Calculated properties

Q: What does SevenNet-0 (machine-learned potential) give for Sc₂InGaO₆ (No. 1) (P1 chemical order, 57% hetero-pairs)?
A: The elastic Debye temperature is 431.3 K.

Q: What does PBE give for CuAu-ordered Ga₂PAs (-0.5% biaxial strain parallel to (001))?
A: The volume is 22 Å³/atom.

Task: estimate the PBEsol result for CuMnO2 (P-1) (-1.2% biaxial strain in the (100) plane).
Answer: magnetic moment 0.0 μB/atom

Task: estimate the MEAM (force field) result for Fe₁₅Co (No. 221) (ε_[001] = -1%, uniaxial).
Answer: volume 12 Å³/atom

Task: estimate the HSE06@PBE result for Sn2WSiO8 (R3m).
Answer: theoretical smallest direct gap 3.370 eV

Q: What does MACE-MPA-0 (machine-learned potential) give for YSc₂AlN₄ (No. 123)?
A: The volume is 12 Å³/atom.

Q: What does PBEsol give for WTi₃C₄ (No. 166) (+0.8% biaxial strain parallel to (101̄0))?
A: The density of states within about 0.2 eV of the Fermi level is 0.271 states/eV per atom, the energy relative to the unstrained cell is 2.397 meV/atom and the mean in-plane stress, positive in tension is 4.920 GPa.

In experiments on CsI (Pm-3m), the volume is 47.62 Å³/atom (diffraction).
Task: estimate the vdW-DF-C09 result for CsCl-type cesium iodide.
Answer: volume 43 Å³/atom

When unstrained LaAlO3 (R-3c) is measured, the band gap is 5.6 eV (single crystal, optical measurement).
Task: estimate the LAK result for lanthanum aluminate (No. 221) (cell parameters taken from LaCrO₃).
Answer: theoretical smallest direct gap 4.231 eV

Q: What does PBE give for Al₂NP (No. 160)?
A: The elastic constant C44 is 52.98 GPa.

Q: What does LDA give for CoNi2Cu (C2/m)?
A: The density of states within about 0.2 eV of the Fermi level is 1.102 states/eV per atom, the mean Fermi velocity is 2.520 10⁵ m/s, the spin polarisation near the Fermi level is -67.77 % and the largest spin moment on one atom is 1.565 μB.

Task: estimate the SevenNet-0 (machine-learned potential) result for a sheet of WSSe (-1% biaxial strain in its plane) (remark: without LO-TO splitting).
Answer: highest zone-center phonon 391 cm-1

Task: estimate the MACE-MPA-0 (machine-learned potential) result for Cs4LiAgV2O8 (Cm) (-1.5% uniaxial strain along [100]).
Answer: energy relative to the unstrained cell 0.230 meV/atom and uniaxial stress, positive in tension -0.239 GPa

Task: estimate the LDA result for PbNbO₃ (No. 221) (cell parameters taken from CaNbO₃).
Answer: density of states within about 0.2 eV of the Fermi level 0.360 states/eV per atom

Task: estimate the WC result for Cd2SnSiN4 (Pc).
Answer: electron effective mass 0.13 m_e

Q: What does vdW-DF-cx give for TaNbO₅ (No. 6) (ε_[001] = +3%, uniaxial)?
A: The hole mass (harmonic mean over directions) is 1.908 m_e.